Task: estimate the LDA result for double perovskite Ba2CdWO6 [Fm-3m] (at 3 GPa).
Answer: calculated E$_g$^dir 3.609 eV

Q: What does HSE06+D3 give for CO2 [R-3m] (at 1 GPa)?
A: The calculated E$_g$^dir is 9.331 eV and the 50th-percentile optical transition energy is 11.68 eV.

Q: What does HSE06@PBE give for NaBaHfNbO$_6$ [F$\bar{4}$3m]?
A: The calculated E$_g$^dir is 4.331 eV.

Q: What does LDA give for C$_{28}$F$_{14}$O$_6$ [P2$_1$/c]?
A: The calculated E$_g$^dir is 0.868 eV.

Q: What does r2SCAN give for LaYO$_3$ [P$\bar{6}$m2] (-0.8% isotropic strain within the (0001) plane)?
A: The calculated E$_g$^dir is 2.604 eV.

Q: What does r2SCAN+rVV10 give for CaInI$_3$ [R3m]?
A: The calculated E$_g$^dir is 3.734 eV.

Task: estimate the evGW0@PBEsol result for Ba3SSe2 [P-3m1].
Answer: calculated E$_g$^dir 3.715 eV

Task: estimate the BEEF-vdW result for CaZrSO$_6$ [P312].
Answer: calculated E$_g$^dir 2.524 eV

Task: estimate the rSCAN result for OsSbP [Pmn2$_1$].
Answer: calculated E$_g$^dir 1.124 eV

Task: estimate the HSE06@PBE result for BaCaSn2O6 [P4/mmm].
Answer: calculated E$_g$^dir 3.724 eV

Q: What does HSE06 give for kyanite (Al$_2$SiO$_5$)?
A: The calculated E$_g$^dir is 7.838 eV.
In the lab, it shows a band gap of 9.4 eV (kyanite, 300 K, normal-incidence specular reflectance).

Q: What does PBEsol+D3(BJ) give for ZnGa$_2$S$_2$TeSe [P1] (uniaxial strain ε = +1.6% along [001])?
A: The calculated E$_g$^dir is 1.450 eV.

Task: estimate the PBEsol result for HHgOF [Pmn2$_1$].
Answer: calculated E$_g$^dir 0.320 eV

Q: What does HSE06 give for BaBi2HfO6 [R3]?
A: The calculated E$_g$^dir is 4.184 eV and the hole eff. mass (directional harmonic avg.) is 1.950 m_e.

Task: estimate the HSE06+D3(BJ) result for C$_{10}$H$_{12}$O$_8$ [P$\bar{1}$] (under 6 GPa).
Answer: calculated E$_g$^dir 4.516 eV

Task: estimate the HSE06 result for SiZrGe$_2$O$_8$ [P$\bar{4}$2m].
Answer: calculated E$_g$^dir 3.930 eV

Task: estimate the WC result for PbCd3SeTe3 [Pmm2] (-0.5% biaxial strain in the (001) plane).
Answer: calculated E$_g$^dir 1.464 eV

Q: What does HSE06 give for Mg$_2$BeZn$_2$Te$_5$ [I$\bar{4}$m2]?
A: The calculated E$_g$^dir is 2.747 eV.

Q: What does mBEEF give for Ga$_5$AsSb$_4$ [I$\bar{4}$] (+0.75% isotropic strain within the (110) plane) (remark: doubtful: the gap is so narrow that the bands may be crossed or inverted)?
A: The calculated E$_g$^dir is 0.135 eV.
In the lab, unstrained GaAs0.2Sb0.8 (alloy, F-43m) shows a band gap of 0.68 eV (polycrystal, 300 K, optical).

Task: estimate the HSE06 result for Ba$_2$HfZrF$_{12}$ [C222] (+0.5% isotropic strain within the (100) plane).
Answer: calculated E$_g$^dir 8.822 eV, total energy per atom referenced to zero strain 0.184 meV atom⁻¹ and avg. in-plane stress (+ = tension) 0.880 GPa

Task: estimate the mBJ result for CdZn$_4$O$_5$ [I4/mmm].
Answer: calculated E$_g$^dir 3.580 eV

Q: What does HSE06 give for AgGaO2 [Pna21] (-0.5% biaxial strain in the (100) plane)?
A: The calculated E$_g$^dir is 1.916 eV and the 50th-percentile optical transition energy is 8.940 eV.
In the lab, unstrained AgGaO2 (β, cristobalite structure, Pna21) shows a band gap of 2.18 eV.

Q: What does GW (G0W0@PBEsol) give for InOBr [Pmmn]?
A: The calculated E$_g$^dir is 3.916 eV.

Q: What does DD-RSH-CAM give for Ba$_2$GaVO$_6$ [Fm$\bar{3}$m] (in the unit cell of Ba$_2$GaNbO$_6$)?
A: The calculated E$_g$^dir is 3.596 eV.

Q: What does evGW0@r2SCAN give for Na$_2$HgSiS$_3$Se [Cm]?
A: The calculated E$_g$^dir is 3.327 eV.

Q: What does HSE03 give for In$_2$B$_2$PAs$_3$ [Cm]?
A: The calculated E$_g$^dir is 0.274 eV.

Task: estimate the optB88-vdW result for C$_2$H$_8$Cl$_2$N$_4$S$_2$Zn [P$\bar{1}$].
Answer: calculated E$_g$^dir 3.790 eV

Q: What does r2SCAN give for zircon-type ScVO$_4$ [I4$_1$/amd] (-1.5% isotropic strain within the (110) plane)?
A: The calculated E$_g$^dir is 3.044 eV.
In the lab, unstrained ScVO4 (I41/amd) shows an optical gap of 3.49 eV (77 K, lowest band of the luminescence excitation spectrum).

Q: What does HSE06 give for rhombohedral LaAlO3 [R-3c]?
A: The calculated E$_g$^dir is 5.371 eV and the 50th-percentile optical transition energy is 10.69 eV.
Experimentally, LaAlO3 (R-3c) has a band gap of 5.6 eV (perovskite).

Q: What does MVS give for Al2Ti2O7 [C2/c] (+2.25% uniaxial strain along [001], other dimensions held)?
A: The calculated E$_g$^dir is 4.238 eV.

Q: What does HSE06 give for ScInGaAlSe$_6$ [R3]?
A: The calculated E$_g$^dir is 1.968 eV.

Task: estimate the HSE06+D3 result for CdBi$_2$S$_4$ [R$\bar{3}$m] (uniaxial strain ε = +1.5% along [1$\bar{1}$00]).
Answer: calculated E$_g$^dir 1.651 eV, total energy per atom referenced to zero strain 1.186 meV atom⁻¹ and uniaxial stress σ (positive in tension) 1.129 GPa